fluorite-type SrCl2 / r2SCAN+D3(BJ) (remark: without LO-TO splitting) / highest optical phonon frequency at Γ: 188 cm⁻¹
monoclinic InSe [C2/m], -3% strain applied along the [001] axis / HSE06+D3 (remark: without LO-TO splitting) / highest optical phonon frequency at Γ: 227 cm⁻¹; vs experiment: unstrained InSe (gamma (layered), R3m): highest zone-centre phonon = 227 cm⁻¹ (Raman)
rhombohedral Nb2Ti2C3 [R3m], at the lattice parameters of Nb2V2C3 / r2SCAN / calculated Eg: 0.00 eV
FeCd2Ag [P4/mmm], +2% biaxial strain in the (001) plane / HSE12s (remark: doubtful) / volume: 19.0 Å3/atom